r2SCAN meta-GGA predicts that hexagonal HfSiC2 (No. 186) has a volume per atom of 13.1 A^3/atom.
DFT (PBEsol) gives Cs2Na3LiF6 (C2) a volume per atom of 16.3 A^3/atom.
PET-OMat-S (machine-learned potential) gives trigonal BaLaGa2Ge2 (No. 164) a volume per atom of 26.1 A^3/atom.
OFR2 predicts that rutile germanium dioxide (No. 136) (-0.75% biaxial strain in the (110) plane) has a volume per atom of 9.3 A^3/atom. When unstrained GeO2 (P42/mnm) is measured, the volume is 9.20 Å³/atom (diffraction).
DFT-LDA gives MoCl6 (R-3) (at 8 GPa) a volume per atom of 18.3 A^3/atom.
BEEF-vdW gives trigonal Al5InAs6 (No. 162) (-1% uniaxial strain along [1-100]) a volume per atom of 19.6 A^3/atom.
PET-OMAD-S+D3(BJ) (machine-learned potential) predicts that beta-indium monoselenide (-1% uniaxial strain along [11-20]) has a volume per atom of 27.4 A^3/atom.
r2SCAN+D3(BJ)-ATM gives tetragonal tin carbide (No. 136) (-0.5% uniaxial strain along [001]) a volume per atom of 16.7 A^3/atom.